Computed values

| Crystal | Symmetry | Case | Theory | Result | experiment |
|---|---|---|---|---|---|
| orthorhombic ScNi2Pt9CuZn3 (021) surface | Pmmm, no. 47 | - | r²SCAN | surface energy per unit area 1.90 J/m² | - |
| monoclinic Rb4P2S6 | P2_1/c, no. 14 | - | r2SCAN+rVV10 | volume 29.6 Å³/atom | - |
| monoclinic Ca24Mg7PdO32 | C2/m, no. 12 | - | PBE0 | crystal density 3.56 g/cm3 | - |
| YInO3 | Pnma | - | HSE | magnetic moment per atom 0.00 μB/atom | - |
| hexagonal MgTa2N | P6_3/mmc, no. 194 | - | r²SCAN | crystal density 11.07 g/cm3; ΔE vs. competing phases 292 meV per atom; cohesive energy (E_coh) 6.09 eV/atom; electronic density of states at the Fermi level N(E_F) 0.54 per eV per atom | - |
| monoclinic ZrTa3C3As2 | P2/m, no. 10 | - | r²SCAN | bulk modulus 75 GPa | - |
| La2AcNi6B6C3 | Fmmm | (111) surface, no spin | r²SCAN | workfunction 3.03 eV | - |
| tetragonal Pd4Se | P-42_1c, no. 114 | - | r²SCAN | volume 15.8 Å³/atom | - |
| HfTa2O7 | Pnma | - | r²SCAN | calculated band gap 3.70 eV | - |
| trigonal Tl2TiF6 | P-3m1, no. 164 | - | GGA-PBEsol | volume 16.0 Å³/atom | - |
| tetragonal CuCdGaS3 | I-42d, no. 122 | - | HSE | calculated minimum direct band gap 1.85 eV | - |
| Tl3BiI6 | P21/c | interstitial H | the study of a defect (r2SCAN+rVV10, against HSE06's band edges) | formation energy of H_i⁺ at the VBM 0.39 eV; defect formation energy at mid-gap under the most favorable growth conditions 1.87 eV | - |
| hexagonal Zr5Ge4 | P6_3/mcm, no. 193 | - | r²SCAN | bulk modulus 130 GPa | - |
| Pt2SbTe | P-6m2 | - | r²SCAN | modulus of elasticity in shear 22 GPa; Young's modulus E 62 GPa | - |
| trigonal Mg2As2O7 | P-3, no. 147 | - | r²SCAN | magnetic moment per atom 0.00 μB/atom | - |
| Sc2Mo3O12 | Pbcn | - | r2SCAN+U | crystal density 3.06 g/cm3; ΔE vs. competing phases -63 meV per atom | - |
| tetragonal In4AlAs5 | I-4, no. 82 | - | HSE | volume 27.2 Å³/atom | - |
| Lu4Hf3Se12 | C2/m | - | HSE | calculated band gap 1.71 eV | - |
| monoclinic Cu2Ga2GeSiS8 | C2, no. 5 | - | HSE | ΔE_f -0.63 eV/atom | - |
| monoclinic TaW2Co2NiB3 | P2_1/c, no. 14 | - | DFT-LDA | magnetic moment per atom 0.00 μB/atom | - |
| triclinic Na11CuSi12O12N12 | P1, no. 1 | - | HSE | calculated band gap 4.31 eV | - |
| cubic YB3C3 | Pm-3n, no. 223 | - | r²SCAN | ΔE_f -0.10 eV/atom | - |
| monoclinic Cs2Rb3Na2Ag8V5O20 | C2, no. 5 | - | r2SCAN+rVV10 | ΔE_f -1.81 eV/atom | - |
| K2MgSe2 | Ibam | - | r2SCAN+rVV10 | magnetic moment per atom 0.00 μB/atom | - |
| pyrite-type OsTe2 | - | - | r2SCANh | volume 22.0 Å³/atom | volume 21.81 Å³/atom (diffraction) |
| BiTa8Nb7O40 | Cm | - | r2SCANh | calculated E_g (with SOC) 3.49 eV; crystal density 4.89 g/cm3; ΔE vs. competing phases 121 meV per atom | - |
| cubic BaMg3CdTe5 | P2_13, no. 198 | - | r2SCAN+rVV10 | volume 34.9 Å³/atom | - |
| tetragonal AcRhSi3 | P4/nmm, no. 129 | - | r²SCAN | crystal density 7.30 g/cm3; cohesive energy (E_coh) 5.25 eV/atom; electronic density of states at the Fermi level N(E_F) 0.477 per eV per atom | - |
| monoclinic PbHfO3 | P2_1/c, no. 14 | - | r²SCAN | volume 15.2 Å³/atom | PbHfO3 (Pbam): volume 14.12 Å³/atom (diffraction) |
| trigonal Al3SbTe2 | P3m1, no. 156 | - | r2SCAN+rVV10 | volume 30.7 Å³/atom | - |
| cubic PdAsTe | P2_13, no. 198 | - | r²SCAN | magnetic moment per atom 0.00 μB/atom | - |
| monoclinic ZrO(OH)2 | P2_1/c, no. 14 | - | PBE0 | volume 9.0 Å³/atom | - |